Task: estimate the PW91 result for TaCrN<sub>2</sub> in Imm2.
Answer: ΔE<sub>f</sub> -1.03 eV/atom

Task: estimate the SevenNet-l3i5 (machine-learned potential) result for PbTiO2Se in Pmm2.
Answer: ΔE<sub>f</sub> -1.69 eV/atom

Q: What does rVV10 give for MgGeO<sub>2</sub> in P4/nmm?
A: The ΔE<sub>f</sub> is -1.85 eV/atom.

Q: What does PBE give for ScBi2TiO6 in R3?
A: The ΔE<sub>f</sub> is -2.16 eV/atom.

Q: What does LDA give for YSc4Al2N7 in I4mm (remark: doubtful: it includes the strain energy of another functional's geometry)?
A: The ΔE<sub>f</sub> is -1.97 eV/atom.

Q: What does r2SCAN give for ScAlN2 in R-3m?
A: The ΔE<sub>f</sub> is -1.73 eV/atom.

Task: estimate the r2SCAN result for Fe3CoB4 in Pm.
Answer: ΔE<sub>f</sub> -0.23 eV/atom

Task: estimate the PBE result for LuYSc<sub>2</sub>O<sub>6</sub> in P4/mmm.
Answer: ΔE<sub>f</sub> -2.99 eV/atom

Q: What does PBE give for CoNi3Si4 in Pm (remark: doubtful: it includes the strain energy of another functional's geometry)?
A: The ΔE<sub>f</sub> is -0.51 eV/atom.

Q: What does PBE+D3(BJ) give for HfZrVN<sub>3</sub> in P3m1 (remark: doubtful)?
A: The ΔE<sub>f</sub> is -1.54 eV/atom.

Task: estimate the PBE result for LiW2O6 in Fm-3m (remark: doubtful: it includes the strain energy of another functional's geometry).
Answer: ΔE<sub>f</sub> -2.22 eV/atom

Task: estimate the PBEsol result for BaCaPd<sub>4</sub>Bi<sub>4</sub> in I4/mmm.
Answer: ΔE<sub>f</sub> -0.43 eV/atom

Task: estimate the SevenNet-l3i5 (machine-learned potential) result for AuCu3O2 in R-3m.
Answer: ΔE<sub>f</sub> -0.32 eV/atom

Task: estimate the PBEsol result for MnNi<sub>2</sub>Si in Fm-3m.
Answer: ΔE<sub>f</sub> -0.40 eV/atom

Q: What does PBE+D3(BJ) give for SbBr<sub>4</sub> in Cmmm?
A: The ΔE<sub>f</sub> is -0.69 eV/atom.

Q: What does LAK give for CuBF4 in Cmcm (remark: doubtful: it includes the strain energy of another functional's geometry)?
A: The ΔE<sub>f</sub> is -2.46 eV/atom.

Task: estimate the PET-OMAD-S (machine-learned potential) result for MoSi2-type CuZr<sub>2</sub>.
Answer: ΔE<sub>f</sub> -0.14 eV/atom
When it is measured, the formation enthalpy is -33 kJ/mol (by calorimetry).

Q: What does r²SCAN+D3(BJ) give for Ge<sub>11</sub>Si<sub>3</sub> in Cm (remark: doubtful: it includes the strain energy of another functional's geometry)?
A: The ΔE<sub>f</sub> is 0.01 eV/atom.

Q: What does LDA give for NiCo<sub>2</sub>Si<sub>2</sub> in P3m1?
A: The ΔE<sub>f</sub> is -0.51 eV/atom.

Task: estimate the PBE result for NaYSeTe in R3m.
Answer: ΔE<sub>f</sub> -1.52 eV/atom

Q: What does PET-OMat-S (machine-learned potential) give for MnNiAgGe in F-43m?
A: The ΔE<sub>f</sub> is 0.10 eV/atom.

Task: estimate the r2SCAN result for Ga<sub>2</sub>S<sub>2</sub>Te in I4<sub>1</sub>md.
Answer: ΔE<sub>f</sub> -0.70 eV/atom

Q: What does SevenNet-l3i5 (machine-learned potential) give for CdMnS<sub>2</sub> in P-3m1 (remark: not the ground state)?
A: The ΔE<sub>f</sub> is -0.51 eV/atom.

Task: estimate the PBE result for LaNi9Si4 in I4/mcm.
Answer: ΔE<sub>f</sub> -0.59 eV/atom

Q: What does PBE+U give for YMnGe<sub>2</sub>O<sub>7</sub> in Cmme?
A: The ΔE<sub>f</sub> is -2.56 eV/atom.

Task: estimate the LDA result for W4S5Se3 in Pm (Pm order with 18% unlike pairs) (remark: doubtful: it includes the strain energy of another functional's geometry).
Answer: ΔE<sub>f</sub> -0.85 eV/atom

Task: estimate the PBE result for Cd<sub>8</sub>S<sub>3</sub>Se<sub>5</sub> in C2/m.
Answer: ΔE<sub>f</sub> -0.49 eV/atom

Q: What does MS2 give for Zn5HgSe2Te4 in P3m1 (remark: doubtful: it includes the strain energy of another functional's geometry)?
A: The ΔE<sub>f</sub> is -0.39 eV/atom.

Task: estimate the PBE result for SnSi<sub>3</sub>O<sub>8</sub> in R3m.
Answer: ΔE<sub>f</sub> -2.34 eV/atom

Q: What does MACE-MPA-0 (machine-learned potential) give for As<sub>4</sub>PI in P4mm (remark: doubtful: it includes the strain energy of another functional's geometry)?
A: The ΔE<sub>f</sub> is 0.30 eV/atom.

Task: estimate the PBE result for ZrTiN<sub>2</sub> in C2/m.
Answer: ΔE<sub>f</sub> -1.70 eV/atom

Task: estimate the PBE result for Pd<sub>3</sub>Au<sub>3</sub>Sn<sub>2</sub> in R-3m.
Answer: ΔE<sub>f</sub> -0.25 eV/atom